{"compound": "orthorhombic InS", "space_group": "Pnnm", "method": "HSEsol", "theoretical minimum direct band gap [eV]": 2.48, "bandgap calculated with spin–orbit coupling (SOC) [eV]": 2.04, "ρ [g/cm³]": 5.18, "decomposition energy (negative if stable) [meV atom⁻¹]": -42, "lab value": "smallest direct gap 2.58 eV (orthorhombic, single crystal, 10 K, optical absorption), band gap 2.07 eV (orthorhombic, 4.2 K), density 5.18 g/cm³"}
{"compound": "scheelite zirconium germanate", "method": "r2SCAN, from the elastic constants", "compressional wave speed in the polycrystal [km s⁻¹]": 7.71, "transverse elastic wave velocity v_t of the polycrystalline material [km s⁻¹]": 4.03, "Debye temperature θ_D calculated from elastic constants [K]": 609}
{"compound": "AgZnGaTe₃", "space_group": "Cm, monoclinic", "method": "hybrid DFT (HSE06)", "phonon thermal conductivity in the direction of highest conductivity at 300 K from HSE06 Boltzmann transport calculations [W/m·K]": 3.65}
{"compound": "VW2Mo2", "space_group": "C2/m", "system": "(40-1) surface", "method": "DFT (r2SCAN)", "electron work function [eV]": 4.7}
{"compound": "full-Heusler Co₂HfSn", "method": "DFT (r2SCAN)", "bulk modulus B [GPa]": 171}
{"compound": "CaPtZn2", "space_group": "Cmcm", "method": "DFT (r2SCAN)", "bulk modulus B [GPa]": 58}
{"compound": "RhPdSn", "space_group": "Pnma, orthorhombic", "method": "DFT (r2SCAN)", "formation enthalpy [eV/atom]": -0.5}
{"compound": "(112̄0)-oriented Zr₆FeTe₂ surface", "space_group": "P6̄2m, hexagonal", "method": "DFT (r2SCAN)", "surface formation energy [J m-2]": 1.3}
{"compound": "(210)-oriented Ta₃Sn surface", "space_group": "Pm3̄n, cubic", "method": "DFT (r2SCAN)", "surface formation energy [J m-2]": 2.2}
{"compound": "Pb(SeO₃)₂", "space_group": "P2₁/c, monoclinic", "method": "r2SCAN+rVV10", "net magnetization [Bohr magnetons per atom]": 0.0}
{"compound": "Sc4In2O9", "space_group": "P-3c1", "method": "hybrid DFT (HSE06)", "κ_L along a at 300 K (HSE06, BTE) [W/m·K]": 9.04, "κ_ph,b (300 K, HSE06 BTE) [W/m·K]": 9.04, "BTE-predicted c-direction phonon thermal conductivity κ_ph at 300 K in HSE06 [W/m·K]": 9.71, "phonon mean free path at 50% cumulative lattice thermal conductivity at 300 K (BTE, HSE06) [nm]": 99.0, "direction-averaged LTC in the isotopically pure limit at 300 K (phonon BTE at the HSE06 level) [W/m·K]": 9.32, "four-phonon scattering rate normalized to the total rate for heat-carrying phonons at 300 K (BTE at the HSE06 level) [%]": 4.0}
{"compound": "CdGaSbTe", "space_group": "R3m, rhombohedral", "method": "r2SCAN+rVV10, harmonic", "r2SCAN minimum phonon frequency ω_min over cell-doubling modes (< 0 if imaginary) [cm⁻¹]": 26, "r2SCAN frequency of the highest-lying Γ phonon before the LO-TO correction [cm⁻¹]": 211, "lowest Γ-point optical phonon frequency (r2SCAN, negative if imaginary) [cm⁻¹]": 34, "average phonon frequency ⟨ω⟩ calculated with r2SCAN [cm⁻¹]": 123, "zero-point energy (r2SCAN) [meV atom⁻¹]": 22.8, "upper bound over lower bound of the lowest forbidden phonon frequency range (DFT-r2SCAN, 1 if there is none)": 1.04}
{"compound": "SrGd₂O₄", "space_group": "Pnma, orthorhombic", "method": "Boltzmann equation in r2SCAN", "remark": "without scattering by spins", "ratio of κ_L in the most conductive direction to that in the least conductive at 300 K (Boltzmann transport, r²SCAN)": 2.44, "lattice contribution to the thermal conductivity along the least conducting axis at 300 K, calculated by solving the BTE with the r²SCAN functional [W/m·K]": 2.06, "average lattice thermal conductivity at 300 K (r2SCAN) [W/m·K]": 3.08}
{"compound": "Ta2WRe", "space_group": "Fm-3m", "method": "DFT (r2SCAN)", "ρ [g/cm³]": 18.45, "decomposition energy (negative if stable) [meV atom⁻¹]": 16, "energy of cohesion [eV/atom]": 8.17, "electronic density of states at the Fermi level N(E_F) [per eV per atom]": 0.42}
{"compound": "Ba4AlSi3", "space_group": "Pmm2", "method": "DFT (r2SCAN)", "current spin polarisation (positive for majority spin) [%]": 0.00, "minimum directional plasma frequency [eV]": 0.51, "largest plasma energy ħω_p along any direction [eV]": 2.41, "resistivity × mean free path (ρλ) [10⁻¹⁶ Ω m²]": 69.4, "best-axis resistivity scaling figure of merit ρ_0 × λ [10⁻¹⁶ Ω m²]": 39.2, "resistivity scaling figure of merit ρ_0 × λ (worst axis) [10⁻¹⁶ Ω m²]": 316.9}
{"compound": "Li₂MgSiTe₄", "space_group": "I4̄2m, tetragonal", "method": "hybrid DFT (HSE06)", "mean atomic volume [Å3/atom]": 30}
{"compound": "calcite-type iron borate", "space_group": "R3̄c, rhombohedral", "method": "r2SCAN+U", "mean atomic volume [Å3/atom]": 9, "lab value": "volume 8.95 Å³/atom (diffraction)"}
{"compound": "Ag₂MgSiTe₄", "space_group": "I4̄, tetragonal", "system": "temperature: 600, bands: hse06, carriers: electrons, doping: 19", "method": "r2SCAN's bands fitted to HSE06's (with spin-orbit coupling)", "band gap used in the calculation (HSE06 with spin-orbit coupling) [eV]": 1.55}
{"compound": "Sc₂GeTe₄", "space_group": "C2/m, monoclinic", "method": "DFT (r2SCAN)", "mean atomic volume [Å3/atom]": 30}
{"compound": "Au₂Cd₃", "space_group": "I4/mmm, tetragonal", "method": "r2SCAN, from the Fermi surface", "average plasma frequency ω_p [eV]": 8.20}
{"compound": "(110)-oriented HgBeS₂ surface", "space_group": "I4̄2d, tetragonal", "method": "r2SCAN+rVV10", "surface formation energy [J m-2]": 0.6}
{"compound": "Ca₂Ga₃Ge", "space_group": "Pmm2, orthorhombic", "method": "DFT (r2SCAN)", "formation enthalpy [eV/atom]": -0.6}
{"compound": "Cd₃Ti₂O₇", "space_group": "Cmc2₁, orthorhombic", "method": "r2SCAN+rVV10", "theoretical energy gap [eV]": 2.6}
{"compound": "CePtSi₂", "space_group": "Cmcm, orthorhombic", "method": "DFT (r2SCAN)", "maximum on-site magnetic moment [Bohr magnetons]": 0.87, "magnetization [T]": 0.00, "modulus of the electron spin polarization P(E_F) [%]": 0.00, "magnetic energy difference ΔE = E_other − E_FM (lowest-energy other order) [meV per magnetic atom]": -7, "lab value": "ordered moment 0.45 μB (CeNiGe2-type orthorhombic, powder, for Ce, 0.3 K, neutron diffraction)"}
{"compound": "Na2Au3Sn5", "space_group": "Cmc21", "method": "DFT (r2SCAN)", "net magnetization [Bohr magnetons per atom]": 0.0}
{"compound": "BeSiAsP", "space_group": "Cc, monoclinic", "method": "DFT (r2SCAN)", "a-axis lattice thermal conductivity at 300 K (r2SCAN, phonon BTE) [W/m·K]": 74.59, "κ_ph(300 K) parallel to b from the Peierls–Boltzmann equation at the r²SCAN level [W/m·K]": 74.74, "lattice thermal conductivity κ_L in the c direction at 300 K from the phonon BTE with the r2SCAN functional [W/m·K]": 79.80, "κ-weighted median phonon MFP (r2SCAN, BTE, 300 K) [nm]": 557.2, "r2SCAN-BTE orientationally averaged lattice thermal conductivity at 300 K in the isotopically pure limit [W/m·K]": 76.61, "four-phonon (4ph) share of scattering among the phonons responsible for heat transport at 300 K from the Peierls–Boltzmann equation in r2SCAN [%]": 5.3}
{"compound": "rucklidgeite (PbBi2Te4)", "space_group": "R-3m", "method": "strained cells' stresses (r2SCAN+rVV10)", "longitudinal elastic constant supplied to AMSET [GPa]": 62}
{"compound": "LaCo₂Ga₉", "space_group": "P6/mmm, hexagonal", "method": "DFT (PBEsol)", "bulk modulus B [GPa]": 97}
{"compound": "Cu₂GaAlTe₂S₂", "space_group": "C2, monoclinic", "method": "hybrid DFT (HSE06)", "theoretical energy gap [eV]": 1.6}
{"compound": "(001)-oriented HfNb₂Mo surface", "space_group": "Immm, orthorhombic", "method": "DFT (r2SCAN)", "surface formation energy [J m-2]": 2.4}
{"compound": "yttrium nickel borocarbide (YNi₂B₂C)", "space_group": "I4/mmm, tetragonal", "method": "DFT (r2SCAN)", "ρ [g/cm³]": 6.18, "decomposition energy (negative if stable) [meV atom⁻¹]": -29, "energy of cohesion [eV/atom]": 6.13, "electronic density of states at the Fermi level N(E_F) [per eV per atom]": 0.55}
{"compound": "Bi₄In₂S₉", "space_group": "P3̄c1, trigonal", "method": "r2SCAN+rVV10", "a-axis lattice thermal conductivity at 300 K (r2SCAN, phonon BTE) [W/m·K]": 1.22, "κ_ph(300 K) parallel to b from the Peierls–Boltzmann equation at the r²SCAN level [W/m·K]": 1.22, "lattice thermal conductivity κ_L in the c direction at 300 K from the phonon BTE with the r2SCAN functional [W/m·K]": 1.43, "κ-weighted median phonon MFP (r2SCAN, BTE, 300 K) [nm]": 24.8, "r2SCAN-BTE orientationally averaged lattice thermal conductivity at 300 K in the isotopically pure limit [W/m·K]": 1.29, "four-phonon (4ph) share of scattering among the phonons responsible for heat transport at 300 K from the Peierls–Boltzmann equation in r2SCAN [%]": 9.1}